| compound | symmetry | system | experiment | theory | result |
|---|---|---|---|---|---|
| B₃Si | Imma | vanadium incorporated on the Si sublattice (site 1 of 2), 1-in-8 replacement | - | HSE | lattice constant a 8.348 Å; lattice constant b 12.63 Å; lattice constant c 6.203 Å; mean distance from the doped site to its 2 nearest neighbours 2.058 Å; change in volume per atom 0.998 % |
| Sn₄PbTe₅ | C2/m | - | - | GGA-PBEsol | lattice constant a 7.737 Å; lattice constant b 4.466 Å; lattice constant c 18.44 Å |
| SnGa₃Cu₄La₂ | C222 | Au_Ga center (5-fold site), 1-in-9 replacement | - | GGA-PBEsol | lattice constant a 6.058 Å; lattice constant b 6.073 Å; lattice constant c 10.14 Å; mean distance from the doped site to its 5 nearest neighbours 2.628 Å; change in volume per atom 0.600 % |
| Pd₂Nb | Immm | Mn_Pd center, 25% Mn substitution | - | GGA-PBEsol | lattice constant a 2.739 Å; lattice constant b 3.951 Å; lattice constant c 8.376 Å; mean distance from the doped site to its 12 nearest neighbours 2.775 Å; change in volume per atom -0.987 % |
| MoMgF₆ | R3̄ | - | - | GGA-PBEsol | lattice constant a 5.552 Å; lattice constant c 13.62 Å |
| Al₂NiIr₂MnTi₂ | P4̄m2 | Ru_Ir center (site 1 of 2), 1-in-8 replacement | - | r²SCAN | lattice constant a 4.218 Å; lattice constant c 6.002 Å; mean distance from the doped site to its 8 nearest neighbours 2.553 Å; change in volume per atom -0.165 % |
| ordered Sc₀.₁₂₅In₀.₇₅Al₀.₁₂₅N | C2/m | Cd_In center (site 2 of 3), 1-in-12 replacement | - | r²SCAN | lattice constant a 21.27 Å; lattice constant b 3.229 Å; lattice constant c 5.595 Å; mean distance from the doped site to its 6 nearest neighbours 2.367 Å; change in volume per atom 0.283 % |
| VNbTa₂N₄ | P6̄m2 | - | - | r²SCAN | lattice constant a 2.903 Å; lattice constant c 11.28 Å |
| CoCa₂C₂N₂ | C2/c | Mn_Co center, 1-in-4 replacement | - | r²SCAN | lattice constant a 10.93 Å; lattice constant b 7.336 Å; lattice constant c 4.906 Å; mean distance from the doped site to its 4 nearest neighbours 1.857 Å; change in volume per atom 0.402 % |
| Ge11SiC4 | Pm | N substituting for C (site 1 of 4), 1 in 8 | - | r²SCAN | lattice constant a 8.418 Å; lattice constant b 3.636 Å; lattice constant c 8.694 Å; mean distance from the doped site to its 4 nearest neighbours 2.093 Å; change in volume per atom 0.439 % |
| ScCu2Al3 | P6/mmm | Hf substituting for Sc, 11.1% Hf | - | r²SCAN | lattice constant a 5.201 Å; lattice constant c 3.977 Å; mean distance from the doped site to its 18 nearest neighbours 3.162 Å; change in volume per atom -0.301 % |
| monoclinic aluminum niobate | - | - | a = 12.156, b = 3.735, c = 6.489 Å (X-ray powder diffraction, on the paper's own axes) | HSE | lattice constant a 12.11 Å; lattice constant b 3.761 Å; lattice constant c 6.456 Å |